Calculated properties

DFT-PBEsol run on eta-diiron carbide (001) surface, 7.0 Å thick film finished: surface energy per unit area = 2.97 J/m²
DFT-HSE06 run on wurtzite aluminum monophosphide (10-10) surface (No. 186), 13.4 Å thick film finished: ionization potential (IP) = 6.17 eV
DFT-PBEsol run on galena (PbS) (Fm-3m) finished: V/N = 25.7 Å^3/atom [expt.: volume 25.98 Å³/atom (200 K, diffraction)]
DFT-r2SCAN run on vacancy-ordered double perovskite cesium chlorostannate (111) surface (No. 225), 6.0 Å thick film finished: ionization potential (IP) = 7.12 eV
DFT (LDA) run on In2Al2N3As (010) surface (No. 8), 3.5 Å thick film finished: calculated direct band gap = 1.869 eV
DFT (LDA) run on L12 PtNi3 (Pm-3m), (111) surface, 4.2 Å film (remark: doubtful) finished: magnetization M = 0.63 μ_B/atom
DFT-r2SCAN run on α-elemental magnesium finished: D(E) averaged from about 0.4 eV below to about 0.4 eV above EF = 0.364 states/eV per atom
DFT-r2SCAN run on Si2CGe (No. 160), Mg incorporated on the Si sublattice (next to 1 Ge and 3 Si), 1 out of 14 finished: D(E) averaged from about 0.4 eV below to about 0.4 eV above EF = 0.123 states/eV per atom
PBE+D3(BJ) run on Ga2SeS (No. 156), neutral vacant Se site (site 1 of 2), 32-atom host supercell, chemical potentials taken from the elemental phases finished: defect formation energy = 2.67 eV
DFT-PBE run on NbVO5 (100) surface (No. 31), 7.4 Å thick film finished: ionization potential (IP) = 6.97 eV
DFT-PBE run on PtAsCu6 (No. 225), Pd incorporated on the Pt sublattice, 1 out of 4 finished: substitution energy = 0.21 eV
DFT-PBEsol run on HfTiSi4 (110) surface (No. 22), 6.3 Å thick film (remark: doubtful: the gap is so narrow that the bands may be crossed or inverted) finished: calculated Eg = 0.02 eV
TPSS run on TiHfCN (R3m) finished: D(E) averaged from about 0.4 eV below to about 0.4 eV above EF = 0.295 states/eV per atom
MACE-MPA-0 (machine-learned potential) run on CoNiSi4 (P4/mmm), neutral Si vacancy, 24-atom cell, from the pure elements finished: defect formation energy = 1.56 eV
PBE+D3(BJ) run on In3Sr (P63/mmc), (0001) surface, 7.5 Å film (remark: doubtful: it includes the strain energy of another functional's geometry) finished: surface energy per unit area = 0.71 J/m²
DFT-PBEsol run on La3Al (No. 221), Lu incorporated on the La sublattice, 1 out of 24 finished: unit cell dimension a = 4.871 Å, average distance from the dopant site to its 12 nearest neighbors = 3.400 Å, relative variation of the volume per atom = -0.659 %
DFT-PBEsol run on rock-salt ZnO (Fm-3m), (001) surface, 17.1 Å film finished: ionization potential (IP) = 5.16 eV [expt.: ZnO (P63mc): ionisation energy 7.82 eV (photoemission threshold)]
PET-OMAD-S (machine-learned potential) run on PdSeS (Pca21) finished: V/N = 19.8 Å^3/atom
DFT-PBE run on SiGe7 (No. 215) finished: bulk modulus K = 62 GPa
MACE-MPA-0 (machine-learned potential) run on La2ScAlO6 (11-20) surface (No. 148), 5.6 Å thick film finished: surface energy per unit area = 0.94 J/m²
DFT-PBEsol run on Al8As3PSb4 (I-4m2) finished: formation energy = -0.25 eV per atom
DFT-PBEsol run on NbSi3C4 (No. 160), neutral antisite Nb on the Si sublattice (site 1 of 3), 32-site supercell (remark: doubtful: the average over energy may be far from the value at the Fermi level itself, and can even change the other way) finished: D(E) averaged from about 0.4 eV below to about 0.4 eV above EF = 0.324 states/eV per atom
DFT-PBE run on MnZnTe2 (No. 115) finished: maximum spin magnetic moment on a single atom = 4.585 Bohr magnetons
DFT-r2SCAN run on PtCoO2 (R-3m), (11-20) surface, 5.6 Å film finished: D(E) averaged from about 0.2 eV below to about 0.2 eV above EF = 0.418 states/eV per atom
DFT-r2SCAN run on Y4BiSbS3 (No. 187) (remark: doubtful: it includes the strain energy of another functional's geometry) finished: enthalpy of mixing ΔH_mix from the P-6m2 end members Y4Sb2S3 and Y4Bi2S3 = 0.996 meV/atom
DFT-PBEsol run on ZrTiCoSi2 (No. 119), neutral antisite Si on the Ti sublattice, 25-site supercell finished: mean outward NN displacement Δr around the defect = -0.057 Å, maximum host-atom displacement = 0.088 Å
DFT-PBE run on PtSeTe, sheet finished: unit cell dimension a = 3.913 Å, geometric thickness (center to center of the outermost atoms) = 14.04 Å
DFT-HSE06 run on Se (elemental selenium) (No. 152), neutral vacancy, 27-site supercell finished: calculated largest spacing between adjacent energy levels near the Fermi level = 0.562 eV, calculated occupied-unoccupied gap = 0.000 eV, net spin magnetization integrated over the cell = 0.000 Bohr magnetons, maximum spin magnetic moment on a single atom = 0.000 Bohr magnetons [expt.: undoped Se (P3121): band gap 1.8 eV (298 K)]
MACE-MPA-0 (machine-learned potential) run on Mo2WO9 (No. 164) finished: V/N = 14.3 Å^3/atom
BLYP run on anatase HfO2 (I41/amd), (110) surface, 7.0 Å film finished: ionization potential (IP) = 5.54 eV
DFT-PBE run on PdNi (11-20) surface (No. 166), 8.0 Å thick film finished: magnetization M = 0.55 μ_B/atom
DFT-PBE run on PdNiGe2 (100) surface (No. 31), 5.3 Å thick film finished: D(E) averaged from about 0.2 eV below to about 0.2 eV above EF = 0.443 states/eV per atom